DFT results

| compound | symmetry | functional | volume [Å³/atom] | experiment |
|---|---|---|---|---|
| scacchite (manganous chloride) | - | r2SCAN+rVV10 | 22 | - |
| rhombohedral Ca2Zn2TiN4 | R-3m | r²SCAN | 12 | - |
| monoclinic Cs2CoMoCl6 | P2/c | r2SCAN+U+rVV10 | 28 | - |
| orthorhombic PbHf2O5 | Amm2 | PBE | 14 | - |
| monoclinic PbSnS2 | P2_1/m | r2SCAN+rVV10 | 25 | - |
| ErAgF4 | P4/mmm | r²SCAN | 14 | - |
| tetragonal RuVSbO6 | P4_2nm | r²SCAN | 11 | - |
| tetragonal mercuric molybdate (HgMoO4) | I-4 | r²SCAN | 19 | HgMoO4 (C2/c): volume 13.58 Å³/atom (diffraction) |
| perovskite barium uranate(IV) | Pnma | PBE | 17 | - |
| SnBrCl | Pnma | PBE | 37 | - |
| monoclinic AcICl3 | P2_1 | r2SCAN+rVV10 | 31 | - |
| rhombohedral CoMnS2 | R3m | r²SCAN | 20 | - |
| orthorhombic Li2Mn3F12 | Cmm2 | r2SCAN+U | 11 | - |
| LiCuSe | P4/nmm | r2SCANh | 16 | - |
| monoclinic Mg4FeO5 | Cm | r2SCAN+U | 10 | - |
| rhombohedral KSiBO4 | R3 | r²SCAN | 12 | - |
| rhombohedral Li3FeZrN3 | R3m | r²SCAN | 10 | - |
| rhombohedral Cs4BiSbCl12 | R-3m | r2SCAN+rVV10 | 31 | - |
| monoclinic Mn3Cl8 | C2/m | r2SCAN+rVV10 | 23 | - |
| tetragonal SrZnF4 | I4_1/a | HSEsol | 14 | volume 14.42 Å³/atom (diffraction) |
| B3 silver monochloride | - | r2SCAN+rVV10 | 26 | AgCl (Fm-3m): volume 21.33 Å³/atom (diffraction) |
| tetragonal BiCuCl4 | I4_1/a | r²SCAN | 23 | - |
| hexagonal ScV6Ge4Si2 | P6/mmm | r²SCAN | 15 | - |
| trigonal Co3ZnH | P3m1 | PBEsol | 9 | - |